Simulation summary

3C-SiC | PBEsol | compression modulus: 222 GPa [observed: bulk modulus = 224 GPa (β (cubic))]
BaGa4Se7 (Pc), on the r2SCAN+rVV10 structure | mBJ | calculated electronic band gap: 2.60 eV [observed: band gap = 2.73 eV]
NaMnF3 (Pnma, no. 62) | rev-vdW-DF2 | a-axis length: 5.771 Å | lattice constant b: 8.002 Å | lattice parameter c: 5.526 Å [observed: a = 5.747, b = 8.004, c = 5.548 Å (diffraction, on the paper's own axes)]
CdSb (Pbca, no. 61) | r²SCAN+D3 | ε_inf: 20.3
HgCdSBr (Cmmm, no. 65) | PBE | a-axis length: 9.811 Å | lattice constant b: 17.677 Å | lattice parameter c: 5.442 Å
marcasite-type FeSe2 (Pnnm) | LAK | V/N: 21.5 Å3/atom [observed: volume = 16.58 Å³/atom (diffraction)]
hexagonal WC (P-6m2) | r²SCAN+rVV10 | longitudinal sound speed cl: 7.20 km/s | transverse acoustic velocity: 4.38 km/s | Debye temperature: 659 K [observed: longitudinal speed of sound = 6900 m/s, transverse speed of sound = 4.3 km/s (ceramic, hot-pressed, 2.8 wt% W2C, about 1% porosity), Debye temperature = 493 K (hexagonal, calorimetric, computed per mole of metal atoms only, low-temperature specific heat)]
BiTeCl (P6_3mc, no. 186) | HSE06, corrected for spin-orbit coupling | calculated electronic band gap: 1.03 eV [observed: band gap = 0.77 eV (an absorption edge that doping may raise slightly, at 5 K, by infrared transmission, on thin flakes)]
ZrGeTe4 (Cmc21) | vdW-DF3-opt2 | a-axis length: 3.992 Å | lattice constant b: 15.976 Å | lattice parameter c: 11.036 Å [observed: a = 3.986, b = 15.95, c = 11.021 Å (orthorhombic layered, single crystal XRD, on the paper's own axes)]
DyNiSb (F-43m, no. 216), on the r2SCAN structure | r²SCAN0 (remark: 4f levels left out) | calculated direct band gap: 2.18 eV
WCl4 (C2/m, no. 12) | LAK | V/N: 24.0 Å3/atom
NaLiHSiB3O8 (P2_1/c, no. 14) | rev-vdW-DF2 | V/N: 9.9 Å3/atom [observed: volume = 9.90 Å³/atom (298 K, diffraction)]
PdCrO2 (R-3m) | PBEsol, Reuss's bound, as under hydrostatic pressure | compression modulus: 164 GPa
antifluorite Na2S | vdW-DF2 | calculated direct band gap: 2.33 eV
chalcopyrite AgGaS2 | HSE06 (remark: without LO-TO splitting) | highest Γ-point phonon frequency: 361 cm-1 [observed: highest zone-centre phonon = 368 cm⁻¹ (a transverse E mode)]
rhombohedral Sb2Te3 (R-3m) | PBE0 | Debye temperature: 132 K [observed: Debye temperature = 160 K]